DFT results

Mg2HgSeTe2 (I-4m2), +3.6% biaxial strain in the (001) plane, other dimensions held | HSE06@PBE | calculated lowest direct band-gap energy E_dir: 1.410 eV
Sc₃Ti₂N₃O₄ (I4̄m2), at 8 GPa | DFT (PBEsol) | calculated lowest direct band-gap energy E_dir: 0.346 eV
Li₈HfO₆ (R3̄), at 6 GPa | HSE06@PBE | calculated lowest direct band-gap energy E_dir: 7.736 eV
ScGaAl₂N₄ (P4/mmm) | hybrid DFT (HSE06) | calculated lowest direct band-gap energy E_dir: 1.970 eV
La₂V₂O₉ (C2/m) | WC (remark: doubtful: the gap is so narrow that the bands may be crossed or inverted) | calculated lowest direct band-gap energy E_dir: 0.021 eV
HfSnTe2Se2 (C2) | GW (G0W0 from PBE) | calculated lowest direct band-gap energy E_dir: 1.366 eV
ScAlN₂ (P6̄m2) | PBEsol+SOC | calculated lowest direct band-gap energy E_dir: 1.935 eV
Na₂SiO₃ (Cmc2₁) | DFT (r2SCAN) | calculated lowest direct band-gap energy E_dir: 4.863 eV
LaYO3 (P3m1), at 7.5 GPa | DFT (PBE) | calculated lowest direct band-gap energy E_dir: 4.436 eV
TiHfC₂ (P6₃mc) | DFT (LDA) | calculated lowest direct band-gap energy E_dir: 0.512 eV
tetragonal GeO₂, -1.5% biaxial strain parallel to (001) | GW (G0W0 from PBE) | calculated lowest direct band-gap energy E_dir: 3.244 eV [measured: unstrained GeO2 (rutile, P42/mnm): band gap 4.68 eV]
In₂GaAlO₆ (Cm) | HSE06@PBE | calculated lowest direct band-gap energy E_dir: 3.192 eV
cubic BaSnO3 (Pm-3m), started as R3m | GW (G0W0 from PBE) | calculated lowest direct band-gap energy E_dir: 2.507 eV [measured: smallest direct gap 3.1 eV (cubic perovskite, single crystal, optical transmission)]
Sn₃Ge₃N₈ (R3), -2.4% (0001) biaxial strain, out-of-plane dimension fixed | GLLB-SC | calculated lowest direct band-gap energy E_dir: 2.236 eV
LaYAl2O6 (R32), +0.5% biaxial strain in the (0001) plane | HSE06@PBE | calculated lowest direct band-gap energy E_dir: 6.735 eV
LuScSi₂O₇ (C2), -3% biaxial strain parallel to (001) | DFT (PBEsol) | calculated lowest direct band-gap energy E_dir: 5.011 eV
2H-CuAlO₂, at 4 GPa | DFT (PBE) | calculated lowest direct band-gap energy E_dir: 2.489 eV
LuOI (P4/nmm), -2% biaxial strain in the (001) plane | HSE06@PBE | calculated lowest direct band-gap energy E_dir: 4.605 eV
GeSi₇ (P4̄m2) | GW (G0W0 from PBE) | calculated lowest direct band-gap energy E_dir: 1.149 eV
In₂GaSb₃ (Imm2), uniaxial [100] strain of +1.2% | AM05 (remark: doubtful: the gap is so narrow that the bands may be crossed or inverted) | calculated lowest direct band-gap energy E_dir: 0.022 eV
Al3GaO6 (Cm), +3% biaxial strain in the (010) plane | HSE06@PBE | calculated lowest direct band-gap energy E_dir: 5.286 eV [measured: Al3GaO6 (alloy, R-3c): band gap 7.88 eV (film, XPS energy-loss onset)]
Mg₃Zn₂S₅ (Immm), uniaxial [010] strain of -1% | HSE06@PBE | calculated lowest direct band-gap energy E_dir: 2.297 eV
W₂TeO₉ (Cmmm), uniaxial [100] strain of -3.6% | HSE06@PBE | calculated lowest direct band-gap energy E_dir: 3.102 eV
ScTaO4 (P-4m2), on the lattice of YTaO4 | hybrid DFT (HSE06) | calculated lowest direct band-gap energy E_dir: 4.131 eV
Ga₄TeSe₃ (P3m1), -0.5% biaxial strain parallel to (0001) | PBE+D3 | calculated lowest direct band-gap energy E_dir: 0.513 eV
ScAlO₃ (I4/mcm) | SCAN | calculated lowest direct band-gap energy E_dir: 3.208 eV
MgZnTe₂ (P4̄m2) | DFT (PBEsol) | calculated lowest direct band-gap energy E_dir: 1.549 eV
TlSe-type TlInTe₂ | GLLB-SC | calculated lowest direct band-gap energy E_dir: 1.501 eV
Li₂NbBiO₆ (R3) | PBE0@PBE | calculated lowest direct band-gap energy E_dir: 3.717 eV
MgCd₂Te₃ (Imm2) | SCAN | calculated lowest direct band-gap energy E_dir: 1.608 eV
MnSbS3 (R-3) | rVV10 | calculated lowest direct band-gap energy E_dir: 0.569 eV
tetragonal perovskite BaTiO₃, under +1.8% shear between [110] and [001] | PBE+SOC (remark: doubtful: the cells may differ in a second way, such as a distortion that only some of them made, so their differences needn't come from the stated change) | calculated lowest direct band-gap energy E_dir: 2.539 eV [measured: unstrained BaTiO3 (P4mm): smallest direct gap 3.05 eV (298 K, optical absorption)]